Hf4SiP in P4/mcc, (101) surface, 4.0 Å film by GGA-PBEsol -> density of states N(E) averaged over approximately E_F ± 0.2 eV 0.808 states/eV per atom
InPt2Ca (10-10) surface in P63/mmc, 7.9 Å thick film by GGA-PBEsol (remark: doubtful) -> density of states N(E) averaged over approximately E_F ± 0.2 eV 0.470 states/eV per atom
AgRh2Si in P4/mmm by r2SCAN+SOC -> density of states N(E) averaged over approximately E_F ± 0.2 eV 0.437 states/eV per atom, average Fermi velocity 5.419 10⁵ m/s
V3W2Mo3 in Immm by N12 -> density of states N(E) averaged over approximately E_F ± 0.2 eV 0.566 states/eV per atom
ScGeSe3 in Cmc21, sheet, 1 layer by vdW-DF-C09 -> density of states N(E) averaged over approximately E_F ± 0.2 eV 0.288 states/eV per atom
D019 Fe3Ge by r2SCAN meta-GGA -> density of states N(E) averaged over approximately E_F ± 0.2 eV 0.522 states/eV per atom, spin polarisation of the electronic states near the Fermi level -24.38 %, largest atomic spin magnetic moment 2.670 Bohr magnetons; vs experiment: ordered moment = 2 μB (hexagonal kagome, Mn3Sn type, for Fe)
TmNaS2 in R-3m by PBEsol+SOC -> density of states N(E) averaged over approximately E_F ± 0.2 eV 1.921 states/eV per atom, largest atomic spin magnetic moment 1.488 Bohr magnetons, maximum magnitude of the site-projected orbital moment 2.560 Bohr magnetons
gamma-Rh2SrAs2 (100) surface, 6.0 Å thick film by HSE06 hybrid DFT -> density of states N(E) averaged over approximately E_F ± 0.2 eV 0.489 states/eV per atom
Al3La3Si in Imm2 by HSE06 hybrid DFT -> density of states N(E) averaged over approximately E_F ± 0.2 eV 0.562 states/eV per atom
Cu2Ni7 in P-31m by HSE06 hybrid DFT -> density of states N(E) averaged over approximately E_F ± 0.2 eV 0.334 states/eV per atom, spin polarisation of the electronic states near the Fermi level -35.32 %, largest atomic spin magnetic moment 0.863 Bohr magnetons
HfSeTe in P21/m, 2D sheet, 2-layer slab by rev-vdW-DF2 -> density of states N(E) averaged over approximately E_F ± 0.2 eV 0.159 states/eV per atom
PtRh2V3 (110) surface in P4/mmm, 7.6 Å thick film by r2SCAN meta-GGA -> density of states N(E) averaged over approximately E_F ± 0.2 eV 1.186 states/eV per atom
PbZnYb, slab cut parallel to the (10-10) plane, around 8 angstroms thick, outermost zinc swapped out for cadmium by HSE06 hybrid DFT (remark: doubtful) -> density of states N(E) averaged over approximately E_F ± 0.2 eV 0.486 states/eV per atom
In2IrLa (001) surface in Cmcm, 12.2 Å thick film by rev-vdW-DF2 -> density of states N(E) averaged over approximately E_F ± 0.2 eV 0.632 states/eV per atom
Sc3AsTe (100) surface in P21/m, 19.2 Å thick film by r2SCAN meta-GGA -> density of states N(E) averaged over approximately E_F ± 0.2 eV 0.895 states/eV per atom
ordered ZrS0.5Se0.5Te in Pm, 2D sheet, 4-layer slab by r2SCAN+D3(BJ) -> density of states N(E) averaged over approximately E_F ± 0.2 eV 0.113 states/eV per atom